At the PBE+D3(BJ) level, wurtzite boron nitride shows a lowest ω$_{opt}$(Γ) (< 0 if imaginary) of 473.3 cm^-1 and a mean high-frequency relative permittivity of 4.607. Experimentally, BN (F-43m) has an electronic permittivity of 4.5.

At the GGA-PBEsol level, delta-TiCu in P4/mmm (+2.4% uniaxial strain along [100]) shows a lowest ω$_{opt}$(Γ) (< 0 if imaginary) of 202.0 cm^-1.

According to GFN1-xTB (tight binding), Ge$_{5}$Si in Imm2, #44 (biaxial ε$_{∥}$ = -0.5%, (001) plane) has a lowest ω$_{opt}$(Γ) (< 0 if imaginary) of 63.93 cm^-1.

At the LDA level, Al$_{2}$NP in R3m, #160 shows a lowest ω$_{opt}$(Γ) (< 0 if imaginary) of 149.8 cm^-1.